First-principles data

SiSn (P-6m2)
functional: PBEsol
isotropic shear modulus μ (Hill approximation): 37.27 GPa
modulus of elasticity (Hill average): 93.05 GPa
C11: 119.5 GPa
C12: 37.88 GPa
C13: 25.35 GPa
C33: 138.9 GPa

zincblende AsGa, 1.5 GPa
functional: PET-OMat-S+D3(BJ) (machine-learned potential)
Tr(κ_L)/3 at 300 K: 36.17 W/m·K
Tr(κ_L)/3 at 300 K with zero isotopic mass variance: 36.97 W/m·K
expt.: AsGa (F-43m) at ambient pressure: thermal conductivity 0.46 W/(cm K) (300 K)

half-Heusler AlLiSi
functional: PBEsol
V/N: 17.1 A^3/atom
expt.: volume 17.38 Å³/atom (diffraction)

wurtzite BP
functional: LDA
electron band mass: 0.34 m₀
expt.: BP (zincblende, F-43m): electron mass 0.67 m_e (300 K)

B2 RuTi, (110)-plane biaxial strain: +2%
functional: PBEsol
average DOS within approximately ±0.2 eV of the Fermi level: 0.255 states/eV per atom
average v_F: 7.104 10⁵ m/s
isotropically averaged Drude plasma energy: 4.799 eV
bulk resistivity × MFP, directional mean: 15.16 10⁻¹⁶ Ω m²
elastic strain energy: 13.14 meV atom⁻¹
average in-plane stress (σ_xx + σ_yy)/2 (tensile > 0): 7.310 GPa

As3BGaIn (Imm2)
functional: HSE06
computed E_gap: 0.76 eV

AlB2-type HfB2 (P6/mmm)
functional: PBE
V/N: 10.0 A^3/atom
expt.: volume 9.90 Å³/atom (diffraction)

BGaP2 (P-4m2)
functional: PW91
formation enthalpy: -0.20 eV atom⁻¹

In2GaN3 (P-3m1)
functional: GFN1-xTB (tight binding)
lowest zone-center optical phonon frequency (negative if imaginary): 93.96 cm^-1

AlSb (F-43m)
functional: PBEsol
bulk modulus B: 54 GPa
expt.: bulk modulus 58.2 GPa

GaN2Y (P-4m2)
functional: HSE06@PBE
computed lowest direct band-gap energy E_dir: 2.963 eV

AgSn2 (Fm-3m), on the lattice of PtSn2
functional: PBEsol
isotropically averaged Drude plasma energy: 8.577 eV
bulk resistivity × MFP, directional mean: 8.438 10⁻¹⁶ Ω m²